[DFT-r2SCAN] Cd2Be2S3Se (Amm2): volume = 20.1 Å³ per atom
[PET-OMat-S (machine-learned potential)] TiMoHfC3 (P3m1): volume = 13.7 Å³ per atom
[DFT-HSE06] ordered GeS0.8Te0.2 (R-3m): volume = 20.9 Å³ per atom
[DFT-HSE06] bismuth trisulfide (Bi2S3) (P2_1/m) (remark: doubtful: it relaxed to a cell whose proportions differ from the given one's by over 8%): volume = 29.7 Å³ per atom [experimental value: Bi2S3 (Pnma): volume 25.35 Å³/atom (diffraction)]
[DFT-PBEsol] strontium dioxide (SrO2) (C2/c): volume = 14.7 Å³ per atom [experimental value: SrO2 (I4/mmm): volume 13.76 Å³/atom (diffraction)]
[WC] Al2BAs3 (P3m1): volume = 19.8 Å³ per atom
[MACE-MPA-0 (machine-learned potential)] NaVNiAs2 (I-4m2): volume = 18.7 Å³ per atom
[DFT-PBEsol] Pd5GaP (P4/mmm): volume = 14.5 Å³ per atom
[DFT-PBEsol] Ag2TiCrS4 (P2/m): volume = 17.9 Å³ per atom
[DFT-HSE06] D019 WIr3: volume = 14.2 Å³ per atom [experimental value: volume 14.35 Å³/atom (diffraction)]
[DFT-HSE06] SrCaPd2Si2 (P4mm): volume = 21.9 Å³ per atom
[PET-MAD-S 1.6 (machine-learned potential)] ZrScPd4Zn6 (I4mm): volume = 15.5 Å³ per atom
[DFT (LDA)] Ir3Cu (R-3m): volume = 13.3 Å³ per atom
[DFT-PBEsol] Rh2AgZn3 (P4/mmm): volume = 13.8 Å³ per atom
[DFT-PBEsol] AGS (AgGaS2) (R3m): volume = 18.6 Å³ per atom [experimental value: AgGaS2 (I-42d): volume 21.15 Å³/atom (diffraction)]
[DFT-r2SCAN] chalcopyrite ZnSiSb2: volume = 27.5 Å³ per atom